PdCu₇In₄ in P-3m1, +1% uniaxial strain along [11-20]; PBEsol; calculated band gap E_g: 0.00 eV
L11 PtCu in R-3m; PBE; mean Fermi speed: 6.964 10⁵ m/s
Ag₂Au in P6₃/mmc, at 6 GPa; PBEsol; volume: 16.4 A^3/atom
Ru₄GeSi₃ in R3, on the lattice of Ni4GeSi3; PBEsol; mean nearest-neighbour (NN) spacing: 2.330 Å; ⟨d_NN⟩ (Ru site, 13-fold coordination): 2.585 Å
Y₂CoCrO₆ in P2₁/c; PBE+U; net magnetization: 0.30 Bohr magnetons per atom
CoNi5Al6 in P2/m; PBE; minimum first-shell distance around Co: 2.483 Å; longest Co bond length in the first coordination shell: 2.486 Å
diarsenic trisulfide, 2D sheet; rSCAN; ionisation energy: 6.06 eV
elpasolite caesium silver indium chloride, at 1.5 GPa; PBE; volume: 28.7 A^3/atom [experiment: Cs2AgInCl6 (Fm-3m) at ambient pressure: volume 28.68 Å³/atom (213 K, diffraction)]
MnFe₂Pt₄Ni₅ in Pmm2, -1.5% uniaxial strain along [100]; PBEsol; net magnetization: 1.19 Bohr magnetons per atom
Sr₆SnGeO₂ in Imm2; PBEsol; density ρ: 4.809 g/cm^3; mean nearest-neighbour (NN) spacing: 2.693 Å; unit cell dimension a: 7.147 Å; lattice parameter b: 10.10 Å; unit cell dimension c: 7.166 Å; ⟨d_NN⟩ (Sn site, 12-fold coordination): 3.581 Å
Tl3AsS3 in R3m, +2% biaxial strain in the (11-20) plane, other dimensions held; LDA; conduction-band effective mass: 0.34 mₑ
AlBP2 in P-4m2; r2SCAN; enthalpy of formation: -0.34 eV atom⁻¹
8H-SiC in P63mc, -1.5% uniaxial strain along [11-20]; PBE; harmonic average of the effective mass of holes over crystal directions: 0.661 mₑ; strain energy per atom: 3.470 meV per atom; uniaxial stress (tension positive): -7.113 GPa [experiment: unstrained SiC (6H, P63mc): hole mass 1 m_e]
AlBNAs in R3m; PET-OMat-S (machine-learned potential); VRH shear modulus G: 96.68 GPa; E_VRH: 236.4 GPa; elastic modulus C11: 311.1 GPa; elastic modulus C12: 64.60 GPa; elastic modulus C13: 52.45 GPa; elastic modulus C33: 318.4 GPa
TaNbW₂As₈ in Cm; PBEsol; volume: 17.2 A^3/atom
Mn₂IrPd in P4/mmm; optB86b-vdW (remark: doubtful: it includes the strain energy of another functional's geometry); enthalpy of formation: -0.15 eV atom⁻¹
Al4As3P in P-43m; B3LYP; calculated minimum direct energy gap: 2.799 eV
CdMgSTe in R3m, +3% biaxial strain in the (10-10) plane; PBE; unit cell dimension a: 4.296 Å; unit cell dimension c: 22.21 Å; density ρ: 4.049 g/cm^3; mean nearest-neighbour (NN) spacing: 2.639 Å; minimum first-shell distance around S: 2.567 Å; longest S bond length in the first coordination shell: 2.617 Å
TlAuBi2 in P4/mmm; WC (remark: doubtful: the k-mesh, or the interpolation on it, may be too coarse); electronic DOS in a window of about ±0.2 eV centered on the Fermi energy: 0.534 states/eV per atom; mean Fermi speed: 8.160 10⁵ m/s
α-quartz germanium oxide, +1.2% biaxial strain in the (0001) plane; rigid-ion Morse (force field); volume: 17.1 A^3/atom [experiment: unstrained GeO2 (P3121): volume 13.54 Å³/atom (298 K, diffraction)]
HfZrTi2S8 in Pm; GW (G₀W₀@PBE); calculated band gap E_g: 1.16 eV
Al₂SeS in P-6m2, P-6m2 order with 0% unlike pairs; r2SCAN+D3(BJ); enthalpy of formation: -0.92 eV atom⁻¹
W₄Mo₃ in Fmmm, -0.5% biaxial strain in the (001) plane; PBEsol; volume: 15.5 A^3/atom
CuInAsCl, 2D sheet; LDA (remark: doubtful); electronic DOS in a window of about ±0.2 eV centered on the Fermi energy: 0.511 states/eV per atom